Simulation summary

orthorhombic HfTi2NbN4 [Pmm2]; MACE-MPA-0 (machine-learned potential); volume 11 Å³/atom
monoclinic CaLi2ZrS4 [Pc]; SevenNet-l3i5 (machine-learned potential); lowest optical phonon at the zone centre (negative if imaginary) 64.09 cm⁻¹
tetragonal AlCu [P4/mmm], +0.75% biaxial strain in the (001) plane; PBEsol; lowest optical phonon at the zone centre (negative if imaginary) 232.9 cm⁻¹
orthorhombic scandium tantalate [Cmmm]; PBEsol (remark: doubtful); electron effective mass 0.82 m_e
SnSiO4 [I41md], +2.4% biaxial strain in the (001) plane; r²SCAN; volume 10 Å³/atom
InAl3C3 [P-6m2], +1.5% uniaxial strain along [1-100]; PBEsol; volume 14 Å³/atom
tetragonal Ba3ZrTi2O9 [P4/mmm], +3% shear strain between [110] and [001]; PBEsol; calculated smallest direct gap 1.845 eV
t-zirconia; GW (G0W0@PBE); calculated band gap 5.5 eV [expt.: band gap 5.8 eV (tetragonal)]
rhombohedral In4GaN3As2 [R3m], at 20 GPa; r²SCAN+D4; density of states within about 0.2 eV of the Fermi level 0.291 states/eV per atom
orthorhombic MgCd2ZnSe4 [Amm2], -2.4% uniaxial strain along [100]; PBEsol (remark: doubtful); mean electronic relative permittivity 6.988; long-wavelength refractive index (mean over directions) 2.643
orthorhombic LiCuS2 [Pnnm], -4.5% biaxial strain in the (010) plane; PBE; calculated band gap 0.5 eV
orthorhombic Cr2IrC2 [Immm]; PBE; volume 10 Å³/atom
rhombohedral Fe5NiO8 [R-3m], +1.5% biaxial strain in the (10-10) plane; PBE (remark: not the ground state; doubtful); magnetic moment 0.7 μB/atom
hexagonal Fe2CoNi [P-6m2], -1% biaxial strain in the (11-20) plane; PBEsol; volume 10 Å³/atom
cubic boron arsenide [F-43m]; PET-OMat-S (machine-learned potential) (remark: without LO-TO splitting); highest zone-center phonon 686 cm-1 [expt.: highest zone-centre phonon 697.7 cm⁻¹ (zinc blende, single crystal, Raman spectroscopy)]
orthorhombic Pb2SSe [Pmm2]; LDA; volume 26 Å³/atom